compound  space group  case  lab value  functional  remark  result
Y3Cu4Zn2  C2/m  (010) surface, 8.5 Å film  -  HSE06  -  work function 3.4 eV
Ge2AlTaO6  -  atomically thin sheet  -  rSCAN  -  electron affinity 3.0 eV
monoclinic barium orthotitanate  -  Sr-on-Ba substitution (6-fold site), 1 in 8  -  HSE06  -  substitution energy 0.1 eV
orthorhombic SnGe11  C222, no. 21  -  -  LDA  -  density of states within about 0.4 eV of the Fermi level 0.052 states/eV per atom
ScZrZn2  P4/mmm  neutral Sc-on-Zn antisite, 32-atom cell  -  r2SCAN+SOC  -  density of states within about 0.4 eV of the Fermi level 0.814 states/eV per atom
CuCo2Ti3  -  (110)-oriented slab, about 8 Å thick  -  PBEsol  -  net moment 0.1 μB per atom
(10-10) hexagonal In3CuRh2La3 surface  P-62m, no. 189  19.5 Å film  -  vdW-DF2  doubtful: it includes the strain energy of another functional's geometry  surface energy 0.8 J/m²
(100) monoclinic Ga2Ag2SSe3 surface  C2, no. 5  5.4 Å film  -  HSE06  -  mean distance to the nearest neighbour 2.332 Å; distance between the film's outermost nuclei 6.040 Å; shortest distance between two atoms 2.255 Å
monoclinic W2Sb3  C2/m, no. 12  -  -  r²SCAN  -  energy of formation 0.3 eV per atom
trigonal Ga4Co2Hf3  P3, no. 143  neutral Co vacancy (next to 3 Ga and 6 Hf), 27-atom cell, from the pure elements  -  BEEF-vdW  doubtful: it includes the strain energy of another functional's geometry  defect formation energy 1.8 eV
CaZnSn  F-43m  (110) surface, 11.7 Å film  -  optB88-vdW  -  density of states within about 0.2 eV of the Fermi level 0.181 states/eV per atom
tetragonal ordered AlAs0.5Sb0.5  I-42d, no. 122  Pb-on-Al substitution, 1 in 20  -  SevenNet-0 (machine-learned potential)  -  substitution energy 1.0 eV
(110) vacancy-ordered double perovskite rubidium hexabromopalladate surface  -  7.3 Å film  -  CHGNet 0.3.0+D3(BJ) (machine-learned potential)  -  surface energy 0.2 J/m²
La2YLu3O9  P3m1  -  -  HSE03  -  calculated widest gap near the Fermi level 5.156 eV; calculated gap between filled and empty levels 5.156 eV
(100) beta-zirconium monosilicide surface  Cmcm, no. 63  11.2 Å film  -  HSE06  -  work function 3.9 eV
tetragonal ZnHgCd2Te4  P-42m, no. 111  In-on-Zn substitution, 1 in 4  -  SG4  -  calculated widest gap near the Fermi level 0.246 eV; calculated gap between filled and empty levels 0.000 eV
NbCaB4  -  (11-20)-oriented slab, about 8 Å thick  -  TASK  -  density of states within about 0.2 eV of the Fermi level 0.317 states/eV per atom
(010) orthorhombic CrMg2SrN4 surface  Pmn21, no. 31  11.2 Å film  -  HISS  -  calculated band gap 3.0 eV
Fe4CoPt3  I4/mmm  (100) surface, 7.5 Å film  -  HSE06  doubtful: the cells may be in different spin or electronic states, so their differences needn't come from the stated change  density of states within about 0.2 eV of the Fermi level 0.273 states/eV per atom; spin polarisation near the Fermi level -46.18 %; largest spin moment on one atom 3.528 μB
(100) tetragonal ordered Hf0.5Ti1.5P surface  I4mm, no. 107  5.4 Å film  -  r²SCAN  -  surface energy 2.1 J/m²
Pd3Te2  R32  (0001) surface, 5.3 Å film  -  r²SCAN  -  surface energy 1.0 J/m²
Ni6Cu7Al  Amm2  -  -  PBEsol  -  density of states within about 0.4 eV of the Fermi level 0.939 states/eV per atom; spin polarisation near the Fermi level -7.65 %; largest spin moment on one atom 0.220 μB
Sc3NiGa3Ge2  P31m  Pb substituting for Ge, 1 in 6  -  r²SCAN  -  substitution energy 1.5 eV
(110) cubic nickel digermanide surface  Fm-3m, no. 225  10.0 Å film  -  GAM  -  work function 4.4 eV
Na2PtTe2  Cmc21  neutral Te vacancy (7-fold site), 30-atom cell, from the pure elements  -  PET-MAD-S 1.6+D3(BJ) (machine-learned potential)  -  defect formation energy 2.7 eV
monoclinic Ag4Ge2S4TeSe  Cm, no. 8  -  -  PBEsol  -  mean electron mass 0.07 electron masses
(001) antiferroelectric sodium cyanide surface  -  9.7 Å film  -  r²SCAN  -  electron affinity 2.5 eV
alpha-magnesium sesquicarbide  -  Ba-on-Mg substitution, 1 in 12  -  DD-RSH-CAM  -  calculated widest gap near the Fermi level 2.546 eV; calculated gap between filled and empty levels 2.546 eV
hexagonal MoZnN2  P63mc, no. 186  neutral Zn-on-Mo antisite defect, 32-atom cell, from the pure elements  -  PBEsol  -  defect formation energy 5.7 eV
(001) scheelite yttrium niobate surface  -  10.9 Å film  bulk YNbO4 (C2/c): band gap 4.1 eV (powder, absorption edge and luminescence excitation)  HSE06  -  calculated band gap 5.4 eV
rhombohedral Mo5WN6  R32, no. 155  -  -  HISS  -  density of states within about 0.4 eV of the Fermi level 0.450 states/eV per atom
(010) double perovskite CrCa2SbO6 surface  -  11.0 Å film  -  r²SCAN  -  net moment 0.2 μB per atom